DFT results

With PBEsol, we obtain for a two-dimensional crystal of Se2Sn a calculated largest spacing between adjacent energy levels near the Fermi level of 0.740 eV and a calculated ε(lowest unoccupied) − ε(highest occupied) of 0.740 eV. With HSE06, we obtain for a silicon-for-phosphorus substitution (site 4 of 4) in Al2BInP4 in Pm (1-in-16 replacement) a calculated largest spacing between adjacent energy levels near the Fermi level of 1.059 eV and a calculated ε(lowest unoccupied) − ε(highest occupied) of 0.000 eV. With HSE06+D3(BJ), we obtain for a mercury-for-aluminum substitution (next to 1 In and 3 Se) in AlGa2InSe4 in P3m1 (1-in-6 replacement) a calculated largest spacing between adjacent energy levels near the Fermi level of 1.217 eV and a calculated ε(lowest unoccupied) − ε(highest occupied) of 0.000 eV. Measurements on undoped GaS6Y3 (Cmc21) find a band gap of 2.88 eV (powder, optical absorption edge). With r²SCAN, we obtain for an indium-for-gallium substitution in GaS6Y3 in Cmc2_1 (1-in-4 replacement) a calculated largest spacing between adjacent energy levels near the Fermi level of 2.511 eV and a calculated ε(lowest unoccupied) − ε(highest occupied) of 2.511 eV. With HSE06, we obtain for a platinum-for-nickel substitution in ilmenite-type NiO3Ti (1-in-8 replacement) (remark: not the ground state; doubtful) a calculated largest spacing between adjacent energy levels near the Fermi level of 1.788 eV. Experiment gives undoped CaN2Sn (R-3m) a band gap of 2.3 eV (UV-vis diffuse reflectance). With HISS, we obtain for a phosphorus-for-nitrogen substitution in CaN2Sn in I-42d (1-in-16 replacement) a calculated largest spacing between adjacent energy levels near the Fermi level of 2.882 eV and a calculated ε(lowest unoccupied) − ε(highest occupied) of 2.882 eV. Calculations on Ga2SiSe in I-42d with PBEsol yield a calculated largest spacing between adjacent energy levels near the Fermi level of 0.976 eV and a calculated ε(lowest unoccupied) − ε(highest occupied) of 0.976 eV. With MS1, we obtain for AgBr4Cs5 in I4/mmm a calculated largest spacing between adjacent energy levels near the Fermi level of 1.952 eV and a calculated ε(lowest unoccupied) − ε(highest occupied) of 1.952 eV. With HSE06, we obtain for Cd3HgTe6Zn2 in P1 a calculated largest spacing between adjacent energy levels near the Fermi level of 1.285 eV and a calculated ε(lowest unoccupied) − ε(highest occupied) of 1.285 eV. Calculations on a neutral zinc-site vacancy (site 6 of 6) in ordered Hg0.25Zn0.75S in R3m (periodic cell with 48 atoms) with r²SCAN (remark: doubtful: the moment doesn't fit the electron count, so bands are partly filled on this k-mesh) yield a calculated largest spacing between adjacent energy levels near the Fermi level of 0.760 eV and a calculated ε(lowest unoccupied) − ε(highest occupied) of 0.000 eV. Calculations on an arsenic-for-phosphorus substitution (site 3 of 5) in AlGa3InP5 in Imm2 (doped with 10% arsenic) with DSH yield a calculated largest spacing between adjacent energy levels near the Fermi level of 2.145 eV and a calculated ε(lowest unoccupied) − ε(highest occupied) of 2.145 eV. In the lab, undoped O3Te (VF3-type rhombohedral (phase I, beta-O3Te), R-3c) shows a band gap of 3.25 eV (powder). With HSE06, we obtain for a rhodium-for-tellurium substitution in β-O3Te (1-in-8 replacement) a calculated largest spacing between adjacent energy levels near the Fermi level of 1.522 eV, a calculated ε(lowest unoccupied) − ε(highest occupied) of 1.522 eV, a total magnetic moment per cell of 3 μB and a max. atomic spin moment ms of 1.278 μB. With B3LYP, we obtain for neutral antisite sulfur on the selenium sublattice (site 1 of 3) in Pb8S5Se5Sn2 in P-1 (periodic cell with 40 atoms) a calculated largest spacing between adjacent energy levels near the Fermi level of 0.816 eV and a calculated ε(lowest unoccupied) − ε(highest occupied) of 0.816 eV. Calculations on CuAsO4 in C2/c with GW (G0W0@r²SCAN) yield a calculated largest spacing between adjacent energy levels near the Fermi level of 2.909 eV and a calculated ε(lowest unoccupied) − ε(highest occupied) of 2.909 eV. Experiment gives undoped O2Zr (phase not stated) a band gap of 5.6 eV. Calculations on a tin-for-zirconium substitution in ferroelectric orthorhombic O2Zr (1-in-8 replacement) with r²SCAN+D3(BJ) yield a calculated largest spacing between adjacent energy levels near the Fermi level of 4.279 eV and a calculated ε(lowest unoccupied) − ε(highest occupied) of 4.279 eV. Calculations on a neutral lithium-site vacancy in LiLuNiSn in F-43m (periodic cell with 32 atoms) with PBEsol yield a calculated largest spacing between adjacent energy levels near the Fermi level of 0.362 eV and a calculated ε(lowest unoccupied) − ε(highest occupied) of 0.000 eV. With HSE06, we obtain for a cobalt-for-iron substitution in Cs2F6FeRb in Fm-3m (1-in-4 replacement) (remark: doubtful: the run may have ended in a false, metastable or unconverged electronic or spin state) a calculated largest spacing between adjacent energy levels near the Fermi level of 4.894 eV, a calculated ε(lowest unoccupied) − ε(highest occupied) of 4.894 eV and a total magnetic moment per cell of 15 μB. In experiments on Al2S3 (wurtzite), the band gap is 4.1 eV (298 K). With HSE06, we obtain for Al2S3 in R-3 a calculated largest spacing between adjacent energy levels near the Fermi level of 3.230 eV and a calculated ε(lowest unoccupied) − ε(highest occupied) of 3.230 eV. Calculations on a tellurium-for-iodine substitution in ClI2Li3 in Imm2 (1-in-10 replacement) with HSE06 yield a calculated largest spacing between adjacent energy levels near the Fermi level of 2.932 eV, a calculated ε(lowest unoccupied) − ε(highest occupied) of 1.645 eV, a total magnetic moment per cell of 1 μB and a max. atomic spin moment ms of 0.485 μB. Calculations on STe2Zn3 in C222 with HSE06 yield a calculated largest spacing between adjacent energy levels near the Fermi level of 1.183 eV and a calculated ε(lowest unoccupied) − ε(highest occupied) of 1.183 eV. Calculations on Al7As4P3 in Cm with HSE06 yield a calculated largest spacing between adjacent energy levels near the Fermi level of 2.091 eV and a calculated ε(lowest unoccupied) − ε(highest occupied) of 2.091 eV. With PBEsol+D3(BJ), we obtain for MgSeTeZn in R3m a calculated largest spacing between adjacent energy levels near the Fermi level of 1.603 eV and a calculated ε(lowest unoccupied) − ε(highest occupied) of 1.603 eV. With rVV10, we obtain for As substituting for Te (3-fold site) in AgTe3I in Pmna (1 in 24) a calculated largest spacing between adjacent energy levels near the Fermi level of 0.762 eV and a calculated ε(lowest unoccupied) − ε(highest occupied) of 0.000 eV. With WC, we obtain for sodalite-type Al6Ca4O13 a calculated largest spacing between adjacent energy levels near the Fermi level of 4.061 eV and a calculated ε(lowest unoccupied) − ε(highest occupied) of 4.061 eV.